Formula, Space group, Method, Static dielectric constant, experimental value
orthorhombic TaLaO₄, -, r²SCAN, 48, "TaLaO4 (monoclinic P21/c): static permittivity = 21.2 (ceramic, 300 K, infrared reflectivity fit)"
YHSe, "P6̄m2, hexagonal", r²SCAN, 14, -
Ni₃TeO₆, "R3, rhombohedral", r2SCAN+U and HSE06, 9, static permittivity = 11 (radio-frequency dielectric measurement)
V₃Rb₂O₈, "P4bm, tetragonal", r2SCAN+U and HSE06, 7, -